As measured, unstrained V3O5 (P2/c) has an ordered moment of 1.05 μB (for V, 1.5 K, neutron powder diffraction). According to DFT-LDA, high-temperature V3O5 (-1% equibiaxial strain in (001)) has an electronic DOS in a window of about ±0.4 eV centered on the Fermi energy of 0.701 states/eV per atom, an electron spin polarization in an energy window around E_F of 63.47 % and a maximum site-projected spin moment of 1.477 μB.
At the GGA-PBE level, FeNi2 [Cmcm] shows an electronic DOS in a window of about ±0.4 eV centered on the Fermi energy of 0.898 states/eV per atom, an electron spin polarization in an energy window around E_F of -60.54 %, a maximum site-projected spin moment of 2.794 μB and an energy relative to the I4/mmm ordering of -16.12 meV per atom.
According to r2SCAN meta-GGA, Ta2SnPtSe8 [P3m1] has an electronic DOS in a window of about ±0.4 eV centered on the Fermi energy of 0.306 states/eV per atom.
At the r2SCAN meta-GGA level, Co3Pd2Si10 [R-3m] shows an electronic DOS in a window of about ±0.4 eV centered on the Fermi energy of 0.235 states/eV per atom.
According to r2SCAN meta-GGA, TaNbN2 [Pmm2] (Pmm2 order with 17% unlike pairs) has an electronic DOS in a window of about ±0.4 eV centered on the Fermi energy of 0.064 states/eV per atom.
At the GFN1-xTB (tight binding) level, Si11C [Pm] shows an electronic DOS in a window of about ±0.4 eV centered on the Fermi energy of 0.101 states/eV per atom.
At the PBE+D3(BJ) level, 4H(b)-TaSe2 (-3.6% (0001) biaxial strain, out-of-plane dimension fixed) shows an electronic DOS in a window of about ±0.4 eV centered on the Fermi energy of 0.488 states/eV per atom, a strain energy E_s of 36.79 meV per atom and a mean in-plane normal stress in the tension-positive convention of -8.497 GPa.
At the GGA-PBE level, Mg7MnAs4 [P-42m] (at 1 GPa) shows an electronic DOS in a window of about ±0.4 eV centered on the Fermi energy of 0.496 states/eV per atom, an electron spin polarization in an energy window around E_F of -28.35 % and a maximum site-projected spin moment of 3.299 μB.
According to WC, Al7CoTi4 [Pmmm] (remark: not the ground state) has an electronic DOS in a window of about ±0.4 eV centered on the Fermi energy of 0.672 states/eV per atom, an electron spin polarization in an energy window around E_F of -8.87 % and a maximum site-projected spin moment of 0.976 μB.
At the GGA-PBEsol level, Ga5AlN4P2 [P3m1] (-4.5% biaxial strain in the (0001) plane, other dimensions held) shows an electronic DOS in a window of about ±0.4 eV centered on the Fermi energy of 0.102 states/eV per atom.
According to DFT-LDA, Mn2CdO3 [C2/m] (collinear AFM, moments changing sign from one (010) plane to the next) (remark: doubtful) has an electronic DOS in a window of about ±0.4 eV centered on the Fermi energy of 0.166 states/eV per atom.
According to GGA-PBE, ZrTi2N3 [P2/m] has an electronic DOS in a window of about ±0.4 eV centered on the Fermi energy of 0.420 states/eV per atom.
At the GGA-PBEsol level, NbTa6C7 [R-3m] (+2% (0001) biaxial strain, out-of-plane dimension fixed) shows an electronic DOS in a window of about ±0.4 eV centered on the Fermi energy of 0.328 states/eV per atom, a strain energy E_s of 20.92 meV per atom and a mean in-plane normal stress in the tension-positive convention of 14.72 GPa.
According to GGA-PBEsol, HfTi7N8 [P2/m] (-1.5% biaxial strain in the (100) plane) has an electronic DOS in a window of about ±0.4 eV centered on the Fermi energy of 0.381 states/eV per atom, a strain energy E_s of 8.834 meV per atom and a mean in-plane normal stress in the tension-positive convention of -9.912 GPa.
According to DFT-LDA, Ir6ScBaSi4 [P6/mmm] (under 3 GPa pressure) (remark: doubtful) has an electronic DOS in a window of about ±0.4 eV centered on the Fermi energy of 0.333 states/eV per atom.
At the PW91 level, CuTiPtMo9 [P4mm] shows an electronic DOS in a window of about ±0.4 eV centered on the Fermi energy of 0.828 states/eV per atom.
According to GGA-PBEsol, ordered NiGe0.25Si0.75 [P2_1] (under 6 GPa pressure) has an electronic DOS in a window of about ±0.4 eV centered on the Fermi energy of 0.268 states/eV per atom.
According to GGA-PBE, HfZrMoN3 [P3m1] has an electronic DOS in a window of about ±0.4 eV centered on the Fermi energy of 0.448 states/eV per atom.
According to GGA-PBEsol, Co6GeSi5 [Pmm2] (-0.75% uniaxial strain along [001]) has an electronic DOS in a window of about ±0.4 eV centered on the Fermi energy of 0.697 states/eV per atom, an electron spin polarization in an energy window around E_F of -5.43 %, a maximum site-projected spin moment of 0.417 μB, a strain energy E_s of 0.657 meV per atom and a σ (uniaxial, tension positive) of -2.517 GPa.
According to GGA-PBE, NiCoSi4 [R-3m] (-2.4% (0001) biaxial strain, out-of-plane dimension fixed) has an electronic DOS in a window of about ±0.4 eV centered on the Fermi energy of 0.196 states/eV per atom, a strain energy E_s of 19.36 meV per atom and a mean in-plane normal stress in the tension-positive convention of -10.48 GPa.
At the LDA (VWN) level, NbTiCN [Cm] shows an electronic DOS in a window of about ±0.4 eV centered on the Fermi energy of 0.343 states/eV per atom.
According to PW91, ZrW3Se4Te4 [P3m1] has an electronic DOS in a window of about ±0.4 eV centered on the Fermi energy of 0.279 states/eV per atom.
At the GGA-PBEsol level, CaMgCuS3 [P-62m] (remark: doubtful) shows an electronic DOS in a window of about ±0.4 eV centered on the Fermi energy of 0.503 states/eV per atom.
According to GGA-PBEsol, Nb4Zr2C3N3 [P3m1] (+2.4% (10-10) biaxial strain, out-of-plane dimension fixed) has an electronic DOS in a window of about ±0.4 eV centered on the Fermi energy of 0.326 states/eV per atom.
At the r2SCAN+D4 level, Al3B5As8 [Cm] (+2% equibiaxial strain in (010)) shows an electronic DOS in a window of about ±0.4 eV centered on the Fermi energy of 0.100 states/eV per atom.
According to r2SCAN meta-GGA, Co6YCeB4 [P6/mmm] has an electronic DOS in a window of about ±0.4 eV centered on the Fermi energy of 0.525 states/eV per atom.
According to DFT-LDA, PbSi2 [P3m1] (on the lattice of SnSi2) has an electronic DOS in a window of about ±0.4 eV centered on the Fermi energy of 0.128 states/eV per atom.
According to r2SCAN meta-GGA, VSrP2 [Cmce] has an electronic DOS in a window of about ±0.4 eV centered on the Fermi energy of 0.474 states/eV per atom.
According to vdW-DF, SnZnCu2La2 [Pc] has an electronic DOS in a window of about ±0.4 eV centered on the Fermi energy of 0.738 states/eV per atom.
According to GGA-PBEsol, Mo2WN3 [Cmc2_1] (+1.5% equibiaxial strain in (001)) has an electronic DOS in a window of about ±0.4 eV centered on the Fermi energy of 0.460 states/eV per atom, a strain energy E_s of 9.302 meV per atom and a mean in-plane normal stress in the tension-positive convention of 10.14 GPa.
At the WC level, CoCu [Fd-3m] shows an electronic DOS in a window of about ±0.4 eV centered on the Fermi energy of 0.933 states/eV per atom, an electron spin polarization in an energy window around E_F of -64.67 % and a maximum site-projected spin moment of 1.622 μB.
At the rev-vdW-DF2 level, SnWS4 [Imma] (-0.5% [010] uniaxial strain) shows an electronic DOS in a window of about ±0.4 eV centered on the Fermi energy of 0.394 states/eV per atom.